Computed values

TiZr2C2 [Immm] by PET-OMat-S (machine-learned potential) → V/N 14.4 Å3/atom
NiS2 [P6_3mc] by rVV10 → V/N 16.8 Å3/atom; vs experimental value: NiS2 (Pa-3): volume 15.33 Å³/atom (diffraction)
Zn4SSePo2 [I-42m], +3% [110] uniaxial strain, lateral dimensions fixed by DFT-r2SCAN → strain-induced change in total energy 6.131 meV per atom, σ (uniaxial, tension positive) 2.581 GPa
CsKGe2H6 [Pm], lattice fixed to that of RbKGe2H6 by vdW-DF3-opt2 → theoretical minimum vertical band gap 2.407 eV
zircon GdVO4, -2.4% [001] uniaxial strain, lateral dimensions fixed by DFT-r2SCAN → total magnetic moment per atom 1.17 μB/atom
Mo2As3 [C2/m], +2% uniaxial strain along [001] by DFT-PBEsol → V/N 17.1 Å3/atom
Ge3Se4 [C2/m], +0.8% (010) biaxial strain by DFT-r2SCAN → theoretical E_gap 0.00 eV
Y2ScInN4 [Pmmm] by DFT-HSE06 → V/N 13.3 Å3/atom
TaPtS2Se2 [P2/m], at 8 GPa by r2SCAN+D3(BJ) → maximum distance from Se to its first-shell neighbors 2.566 Å, relative change in volume ΔV/V0 -12.71 %
Sr2Sb3AsP2 [P1] by r2SCAN-L → theoretical E_gap 0.23 eV
Ca2N [R-3m] by SevenNet-l3i5 (machine-learned potential) (remark: doubtful: it includes the strain energy of another functional's geometry) → heat of formation -0.78 eV/atom
Cu3AgIn5 [I-4m2] by PET-OMAD-S (machine-learned potential) → V/N 19.8 Å3/atom
TiSi3NbC5 [P3m1], +1% uniaxial strain along [0001] by DFT-PBEsol → V/N 11.6 Å3/atom
BC8 Si, [110] axis strained uniaxially by -3% by spline MEAM (force field) → strain-induced change in total energy 11.19 meV per atom, σ (uniaxial, tension positive) -5.300 GPa
Sn2ZrPbO6 [P4mm], pressure: 2.5 GPa by HSE12 → theoretical minimum vertical band gap 3.620 eV
Ga5AlP3As3 [P3m1] by r2SCAN-L (remark: doubtful: it includes the strain energy of another functional's geometry) → heat of formation -0.49 eV/atom
TiSe2 [R-3m] by r2SCAN+rVV10 → electronic density of states near the Fermi level (within about 0.2 eV) 0.231 states/eV per atom, average band velocity magnitude at EF 3.307 10⁵ m/s
L10 NbIr by HSEsol → electronic density of states near the Fermi level (within about 0.2 eV) 0.613 states/eV per atom, average band velocity magnitude at EF 8.465 10⁵ m/s
USi2 [Cmmm] by DFT-HSE06 → electronic density of states near the Fermi level (within about 0.2 eV) 0.475 states/eV per atom
Fe3Pt5CoNi [Pm] by DFT-PBEsol → unit-cell edge length a 5.993 Å, lattice constant b 3.671 Å, unit-cell edge length c 6.008 Å, volumetric mass density 15.84 g/cm^3, mean NN distance 2.624 Å, angle between the a and c axes of the conventional cell 90.05 °
pyrite-type PbO2 by AM05 → longitudinal wave speed cL in a polycrystal 4.691 km s⁻¹, vt (polycrystal) 2.403 km s⁻¹, elastic-constant Debye temperature TD 340.8 K
Ba4ZnAg2Al [C2] by MACE-MPA-0 (machine-learned potential) → VRH shear modulus G 8.61 GPa, aggregate Young's modulus Y (VRH) 22.41 GPa, highest zone-center phonon frequency of the computed cell 205.2 1/cm, energy per atom referenced to the Pmm2-ordered phase with 50% unlike pairs -3.597 meV per atom, polycrystalline Poisson's ratio ν (Hill average) 0.302, longitudinal wave speed cL in a polycrystal 2.505 km s⁻¹
delafossite ScCuO2 [R-3m], +1.5% (11-20) biaxial strain by PET-MAD-S 1.6 (machine-learned potential) → strain-induced change in total energy 6.139 meV per atom, average in-plane stress (tensile positive) 5.014 GPa
TaFeGa5 [P4/mmm] by DFT-r2SCAN → heat of formation -0.05 eV/atom